Computed values

Q: What does PET-OMat-S (machine-learned potential) give for ordered Ta0.5Nb0.5Au5 (C2/m)?
A: The average volume per atom is 18 A^3/atom.

Task: estimate the r2SCAN meta-GGA result for RuPtP (F-43m).
Answer: average volume per atom 14 A^3/atom

Task: estimate the MACE-MPA-0 (machine-learned potential) result for Sn2CN4 (Aea2) (-1.2% [001] uniaxial strain).
Answer: average volume per atom 20 A^3/atom

Q: What does PBEsol+D3 give for SrMg2Bi2 (I4/mmm) ((001)-plane biaxial strain: +1%)?
A: The average volume per atom is 30 A^3/atom.

Q: What does r2SCAN meta-GGA give for Ca4AlCo3O10 (Cm)?
A: The average volume per atom is 12 A^3/atom.

Task: estimate the PET-OMAD-S (machine-learned potential) result for TaWGe2Si2 (Cmmm).
Answer: average volume per atom 15 A^3/atom

Task: estimate the vdW-DF3-opt1 result for Hf5BN4 (I4/m) (P = 6 GPa).
Answer: average volume per atom 12 A^3/atom

Task: estimate the r2SCAN meta-GGA result for GaAl2P2As (I-4m2) (+1.5% [110] uniaxial strain).
Answer: average volume per atom 21 A^3/atom

Task: estimate the HSE12s result for eta-AuSn4 (Ccce).
Answer: average volume per atom 25 A^3/atom
When AuSn4 (Aea2) is measured, the volume is 24.84 Å³/atom (diffraction).

Q: What does HSE12s+SOC give for Co2SiGe2 (P-3m1)?
A: The average volume per atom is 12 A^3/atom.

Q: What does DFT (PBEsol) give for ordered Si0.5Sn0.5 (P63mc) (P = 4 GPa)?
A: The average volume per atom is 25 A^3/atom.

Task: estimate the DFT (PBEsol) result for SiO2 (C2221) (+4.5% [001] uniaxial strain).
Answer: average volume per atom 16 A^3/atom
When unstrained SiO2 (C2221) is measured, the volume is 15.08 Å³/atom (diffraction).

Task: estimate the MS-B86bl result for HfAuCu4 (F-43m) (P = 8 GPa).
Answer: average volume per atom 13 A^3/atom

Q: What does DFT-LDA give for Na2GeBrCl3 (Amm2)?
A: The average volume per atom is 23 A^3/atom.

Task: estimate the DFT (PBEsol) result for Ru3ZrSi2 (P-3m1).
Answer: average volume per atom 14 A^3/atom

Task: estimate the DFT (PBEsol) result for Zr2PdNiZn2In2 (P-4m2).
Answer: average volume per atom 17 A^3/atom

Task: estimate the DFT (PBEsol) result for Fe2Pd4CuPt (Cmmm) (at 12 GPa).
Answer: average volume per atom 13 A^3/atom

Q: What does r2SCAN meta-GGA give for V2SiSb3 (P-4m2)?
A: The average volume per atom is 19 A^3/atom.

Task: estimate the vdW-DF2 result for Cs2MoF5 (P4/mmm) (remark: not the ground state).
Answer: average volume per atom 24 A^3/atom

Q: What does DFT (PBEsol) give for SrSnSe2 (R-3m)?
A: The average volume per atom is 28 A^3/atom.

Task: estimate the HSE06 hybrid DFT result for Fe2NiPb (F-43m).
Answer: average volume per atom 15 A^3/atom

Task: estimate the MACE-MPA-0 (machine-learned potential) result for LiLa2CuO2S2 (P-4m2).
Answer: average volume per atom 17 A^3/atom

Task: estimate the MACE-MPA-0 (machine-learned potential) result for IrWO4 (I41md).
Answer: average volume per atom 12 A^3/atom

Q: What does r2SCAN+D3(BJ) give for Bi3SbS3Te3 (Pm)?
A: The average volume per atom is 30 A^3/atom.

Q: What does DFT (PBEsol) give for NaLi3Sn2O6 (P1)?
A: The average volume per atom is 13 A^3/atom.

Task: estimate the HSE06 hybrid DFT result for Cu3Rh (Immm).
Answer: average volume per atom 12 A^3/atom

Q: What does DFT-LDA give for Ga5AlP2As4 (R3) (+3.6% uniaxial strain along [1-100])?
A: The average volume per atom is 22 A^3/atom.

Q: What does r2SCAN meta-GGA give for MgCd3S4 (P3m1)?
A: The average volume per atom is 25 A^3/atom.

Task: estimate the PET-OMat-S (machine-learned potential) result for GaAlAsSb (R3m).
Answer: average volume per atom 27 A^3/atom

Q: What does BEEF-vdW give for Ir4Ga4AlB (C2/m)?
A: The average volume per atom is 15 A^3/atom.

Task: estimate the r2SCAN meta-GGA result for YbNi2Si2 (I4/mmm) ((100)-plane biaxial strain: -1.5%).
Answer: average volume per atom 14 A^3/atom

Task: estimate the optB88-vdW result for CsKIn2O2 (Cm).
Answer: average volume per atom 26 A^3/atom